Crystal  Space group  System  Theory  Remark  Result  observed
Pt5Ni4  -  (001) film, about 8 Å thick ({210} on the underlying cubic axes)  r2SCAN meta-GGA  doubtful  WF 4.82 eV  -
YbRu2Si2  -  (100) thin film, about 8 Å thick, with Co for the outermost Ru  HSE06 hybrid DFT  -  net magnetization 0.24 Bohr magnetons per atom  -
AuNiSb  F-43m  silver-for-gold substitution (AgAu), 1 in 8  rev-vdW-DF2  -  D(E) averaged from about 0.4 eV below to about 0.4 eV above EF 0.561 states/eV per atom  -
Co3Ga  -  (100) thin film, about 7 Å thick  r2SCAN meta-GGA  -  D(E) averaged from about 0.2 eV below to about 0.2 eV above EF 0.519 states/eV per atom; spin polarization near the Fermi level -36.04 %; maximum site-projected spin moment 1.934 μ_B  -
zincblende mercury(II) sulfide  -  tantalum-for-mercury substitution (TaHg), 1 in 16  HSE06 hybrid DFT  doubtful: the moment doesn't fit the electron count, so bands are partly filled on this k-mesh  computed largest spacing between adjacent energy levels near the Fermi level 0.472 eV; computed HOMO-LUMO energy gap ΔEHL 0.000 eV; total spin magnetic moment of the cell 2.75 μ_B; maximum site-projected spin moment 1.126 μ_B  HgS (F-43m): optical gap 0.54 eV (film, absorption edge from transmission and reflection)
Ti10Ge3Si3  Amm2  gallium-for-silicon substitution (GaSi) (site 2 of 2), 1 in 6  PET-OMAD-S (machine-learned potential)  -  substitution energy 0.96 eV  -
ZrNbRu2  Fm-3m  (110)-oriented surface, 6.7 Å film  DFT (PBEsol)  -  WF 4.43 eV  -
Ti2PdN  R-3m  neutral nitrogen vacancy (VN), 28-atom cell, from the pure elements  HSE06 hybrid DFT  doubtful: it includes the strain energy of another functional's geometry  defect formation enthalpy ΔHf 4.43 eV  -
GeSi13  C2  neutral Si vacancy (site 5 of 7), 56-atom cell  LMBJ  -  computed HOMO-LUMO energy gap ΔEHL 0.000 eV  -
La3Ni2N3SbP  Cmcm  -  HSE06 hybrid DFT  -  D(E) averaged from about 0.4 eV below to about 0.4 eV above EF 0.228 states/eV per atom; energy relative to the composition-weighted average of La3Ni2N3P2 and La3Ni2N3Sb2 in their I4/mmm forms 15.78 meV atom⁻¹  -
CdZnS2  Cm  (010)-oriented surface, 5.9 Å film  HSE06 hybrid DFT  -  ⟨dNN⟩ 2.348 Å; vertical distance between the film's topmost and bottommost nuclei 4.311 Å; shortest nearest-neighbor distance 2.259 Å  -
BaAgZn2  R-3m  neutral antisite zinc on the silver sublattice (ZnAg), 32-atom cell, from the pure elements  BEEF-vdW  doubtful: it includes the strain energy of another functional's geometry  defect formation enthalpy ΔHf -0.10 eV  -
Y4BiAs2Se  P2/m  -  rev-vdW-DF2  -  D(E) averaged from about 0.4 eV below to about 0.4 eV above EF 0.275 states/eV per atom  -
Na5AuBrCl3  Cm  -  HSE06 hybrid DFT  -  energy relative to the composition-weighted average of Na5AuCl4 and Na5AuBr4 in their C2/m forms 2.533 meV atom⁻¹  -
Rb3KAu2Sb2  Pm  neutral Rb vacancy (site 3 of 3), 32-atom cell  DD-r2SCANH  -  total spin magnetic moment of the cell 1 μ_B; maximum site-projected spin moment 0.197 μ_B  -
CuC3NH4I  -  neutral nitrogen vacancy (VN) in a sheet, 40-atom cell  HSE06 hybrid DFT  doubtful  computed largest spacing between adjacent energy levels near the Fermi level 1.323 eV  -
Y2RuCo  P4/mmm  -  PBEsol+DMFT  -  largest long-lived d-shell local moment in the paramagnetic state 0.394 μ_B; largest equal-time local magnetic moment of any d shell 1.485 μ_B  -
TaIr2Cu  I4/mmm  ruthenium-for-iridium substitution (RuIr), 1 in 16  MGGAC  -  D(E) averaged from about 0.4 eV below to about 0.4 eV above EF 0.540 states/eV per atom  -
PtAu8Ag6  R-3  (0001)-oriented surface, 11.6 Å film  HSE06 hybrid DFT  -  WF 4.83 eV  -
CrPt3  I4/mmm  -  PBEsol+DMFT  -  largest long-lived d-shell local moment in the paramagnetic state 3.126 μ_B; largest equal-time local magnetic moment of any d shell 3.486 μ_B  -
Sr3ScTi2O9  P-3m1  -  SCAN+rVV10  -  D(E) averaged from about 0.4 eV below to about 0.4 eV above EF 0.412 states/eV per atom  -
LiBa2AgP2  P-6m2  (11-20)-oriented surface, 4.4 Å film  r2SCAN meta-GGA  -  ionization potential 2.59 eV  -
C15 HfFe2  Fd-3m  Ta substituting for Hf, 25% Ta  r2SCAN meta-GGA  -  lattice constant a 6.984 Å; average of the 16 shortest interatomic distances from the doping site 2.918 Å; change in average atomic volume -1.907 %  -
Hf3ZrS2Se6  Cm  neutral sulfur vacancy (VS) (next to 2 Hf and 1 Zr), 36-atom cell, from the pure elements  HSE06+D3(BJ)  doubtful: it includes the strain energy of another functional's geometry  defect formation enthalpy ΔHf 4.57 eV  -